At the GGA-PBE level, a neutral Mg vacancy (next to 1 S and 3 Se) in Mg2SSe in R3m (32-atom cell) shows a net spin magnetisation per cell of 1.999 μ_B and a maximum spin magnetic moment on a single atom of 0.363 μ_B. At the r²SCAN level, the point defect B_i^{0} in Zr3Ti2Si3 in P6_3/mcm (32-atom cell, from the pure elements) shows an energy of formation of -0.69 eV. According to HSE06@PBE, the (110) facet of C in Fd-3m (3.8 Å film, hydrogen-capped) has a CBM depth below vacuum of 0.91 eV. According to GGA-PBE, the (11-20) facet of ordered GaP0.25As0.75 in R3m (8.0 Å film) has an average nearest-neighbor distance of 2.428 angstrom, an extent of the slab's atomic coordinates along the surface normal of 6.652 angstrom and a closest atom–atom distance of 2.348 angstrom. At the SevenNet-0 (machine-learned potential) level, the point defect P_Si (site 8 of 12) in ordered Ge0.25Si0.75 in P3m1 (1 in 48) shows a substitutional energy of -0.29 eV. According to vdW-DF-cx, MoSnSi in P3_212 (remark: doubtful: it includes the strain energy of another functional's geometry) has a ΔEf of 0.01 eV/atom. At the GGA-PBE level, the (11-20) facet of AlWCN in P3m1 (4.7 Å film) shows a calculated band gap of 0.00 eV. At the PBE+D3(BJ) level, a two-dimensional structure of MoPBr in R3m (2 layers) shows an average nearest-neighbor distance of 2.494 angstrom, a distance between the outermost atomic planes of 9.526 angstrom and a mean interlayer distance of 6.116 angstrom. At the GGA-PBEsol level, HfWO4 in Cmmm shows an atomic volume of 11.8 A^3/atom. At the LDA level, Zr2NiP in P2_1/m shows a calculated band gap of 0.00 eV. According to GGA-PBE, the (11-20) facet of ordered In0.5Ga0.5P0.5Sb0.5 in P3m1 (4.2 Å film) (remark: doubtful: it includes the strain energy of another functional's geometry) has a surface energy per unit area of 0.21 J/m². At the PET-OMat-S (machine-learned potential) level, a neutral Se vacancy in Pb4S3Se in R-3m (32-atom cell, from the pure elements) shows an energy of formation of 2.29 eV. According to GGA-PBEsol, the point defect Sn_Al in Ga2AlN3 in I-4m2 (1 in 5) has an a of 3.193 angstrom, a c-axis length of 13.49 angstrom, an average distance from the dopant site to its 4 nearest neighbors of 2.097 angstrom and a ΔV_atom/V_atom of 3.564 %. According to LDA, a sheet of InSbSeTe2 in R3m (2 layers) has a calculated band gap of 0.26 eV. According to GGA-PBEsol, Ru2B3 in P6_3/mmc has a calculated band gap of 0.00 eV. At the PBE+D3(BJ) level, Sn3Se4S2 in P-1 shows an average distance d_avg from Se to the 3 nearest atoms of 2.723 angstrom. According to r²SCAN, ordered Hf0.25Zr0.5Ti0.25N in Pmm2 has a DOS near EF (about ±0.4 eV) of 0.347 states/eV per atom. At the GGA-PBE level, ordered Mg0.5Zn0.5S0.5Se0.5 in P3m1 shows an a of 4.033 angstrom, a c-axis length of 6.642 angstrom, a theoretical density of 3.562 g cm⁻³, an average nearest-neighbor distance of 2.454 angstrom and an average distance d_avg from Mg to the 4 nearest atoms of 2.514 angstrom. According to PBE+U, Na4InVO6 in Cm has a me* of 0.87 m_e. According to PBE0@PBE, the (001) surface of orthorhombic BaCl2 in Pnma (18.7 Å film) has a CBM depth below vacuum of 0.84 eV. At the PBEsol+D3 level, the (010) surface of In3AlGa2P3As3 in Cm (12.2 Å film) shows a CBM depth below vacuum of 3.98 eV. At the GGA-PBE level, the (110) facet of sylvite (KCl) (11.3 Å film) shows a CBM depth below vacuum of 1.48 eV. In experiments on KCl (Fm-3m), the electron affinity is 0.6 eV (published photoelectric threshold minus luminescence-excitation gap). At the LDA level, the point defect Fe_In (next to 1 As and 3 P) in ordered InAs0.5P0.5 in P3m1 (1 in 18) (remark: doubtful: the moment doesn't fit the electron count, so bands are partly filled on this k-mesh) shows a net spin magnetisation per cell of 4.796 μ_B and a maximum spin magnetic moment on a single atom of 3.540 μ_B. According to GGA-PBE, Li2CS3 in C2/c has a me* of 0.92 m_e.